B2 HfRh / GGA-PBEsol / atomic volume 17.0 A^3/atom [experiment: volume = 16.80 Å³/atom (diffraction)]
hexagonal Pd₂Ni₇ (P-62m) / HSE06 hybrid DFT (remark: doubtful: the cell isn't fully relaxed) / atomic volume 12.8 A^3/atom